We ran DFT-r2SCAN on Ba$_{9}$In$_{4}$ [I4/m, No. 87] and found that its lattice constant a is 14.11 Å, its lattice constant c is 5.985 Å, its density is 4.725 g/cm³, its mean distance to the nearest neighbour is 3.602 Å and its shortest distance between two atoms is 3.549 Å.
When Sr2RhZn [R3m] is calculated with DFT-r2SCAN, the lattice constant a is 4.334 Å, the lattice constant c is 24.03 Å, the density is 4.377 g/cm³, the mean distance to the nearest neighbour is 2.856 Å and the shortest distance between two atoms is 2.502 Å.
We ran DFT-r2SCAN on Te replacing S in a sheet of HfS$_{2}$ (1 in 24) and found that its lattice constant a is 3.662 Å, its height between the outermost atoms is 3.404 Å, its mean distance from the doped site to its 3 nearest neighbours is 2.898 Å and its change in area per atom is 0.711 %.
We ran r2SCAN+D3(BJ) on In3Ga5TeSe7 [P3m1] and found that its lattice constant a is 3.885 Å and its lattice constant c is 33.16 Å.
When a (110)-oriented slab of CuGaNiRh (about 8 Å thick) is calculated with DFT-PBEsol, the lattice constant a is 4.097 Å, the lattice constant b is 5.794 Å, the mean distance to the nearest neighbour is 2.478 Å and the height between the outermost atoms is 6.412 Å.
We ran DFT-HSE06 on cubic AlCs$_{2}$F$_{6}$Na [Fm$\bar{3}$m, No. 225] and found that its lattice constant a is 8.670 Å, its density is 4.380 g/cm³, its mean distance to the nearest neighbour is 2.152 Å and its shortest distance between two atoms is 1.837 Å. Measurements on it find a = 8.628 Å (cubic elpasolite, high-pressure form).
We ran DFT-PBEsol on Cd replacing In (next to 3 Bi, 6 In and 3 Sn) in BiIn$_{3}$Sn [C2/m, No. 12] (1 in 18) (remark: doubtful: the k-mesh, or the interpolation on it, may be too coarse) and found that its lattice constant a is 10.67 Å, its lattice constant b is 4.754 Å and its lattice constant c is 10.64 Å.
When F$_{3}$IO [P2$_{1}$2$_{1}$2$_{1}$, No. 19] is calculated with r2SCAN+D3(BJ) (remark: doubtful), the lattice constant a is 5.051 Å and the lattice constant b is 5.421 Å.
We ran DFT-r2SCAN on Ta replacing Ag in AgInSe$_{2}$ [R$\bar{3}$m, No. 166] (1 in 13) and found that its lattice constant a is 3.990 Å, its lattice constant c is 19.79 Å, its mean distance from the doped site to its 6 nearest neighbours is 2.626 Å and its change in volume per atom is 0.786 %.
We ran DFT-r2SCAN on Pt replacing Pd (next to 4 Ag, 2 La and 6 Pd) in Ag$_{2}$LaPd$_{5}$ [C2/m, No. 12] (1 in 20) and found that its lattice constant a is 5.957 Å, its lattice constant b is 5.955 Å, its lattice constant c is 8.363 Å, its mean distance from the doped site to its 12 nearest neighbours is 2.907 Å and its change in volume per atom is 0.079 %.
When InLaZn [P31m, No. 157] is calculated with DFT-r2SCAN, the lattice constant a is 7.559 Å and the lattice constant c is 4.561 Å.
When Li substituting for Ge (site 2 of 2) in Ge2ZrTiO6 [R3m] (1 in 6) is calculated with DFT-HSE06, the lattice constant a is 5.615 Å, the lattice constant c is 14.54 Å, the mean distance from the doped site to its 3 nearest neighbours is 1.993 Å and the change in volume per atom is 0.216 %.
When AlCu$_{2}$Ni [R3m, No. 160] is calculated with DFT-r2SCAN, the lattice constant a is 2.624 Å, the lattice constant c is 24.02 Å, the density is 7.398 g/cm³, the mean distance to the nearest neighbour is 2.476 Å and the shortest distance between two atoms is 2.432 Å.
When BaCuCoF6 [C2] is calculated with DFT-PBEsol, the lattice constant a is 5.593 Å, the lattice constant b is 9.010 Å, the lattice constant c is 5.492 Å, the density is 4.491 g/cm³, the mean distance to the nearest neighbour is 2.021 Å and the β of the conventional cell is 92.87 °.
When TaPt3 [Pmmn] is calculated with DFT-r2SCAN, the lattice constant a is 4.588 Å, the lattice constant b is 5.573 Å, the lattice constant c is 4.894 Å, the density is 20.34 g/cm³, the mean distance to the nearest neighbour is 2.779 Å and the mean distance from Ta to its 12 nearest neighbours is 2.804 Å. In the lab, TaPt3 (Pmmn) shows a = 4.56, b = 5.538, c = 4.874 Å (diffraction, on the paper's own axes).
When Au$_{12}$Ge [Im$\bar{3}$, No. 204] is calculated with DFT-r2SCAN, the lattice constant a is 7.748 Å, the density is 17.39 g/cm³, the mean distance to the nearest neighbour is 2.816 Å and the shortest distance between two atoms is 2.816 Å.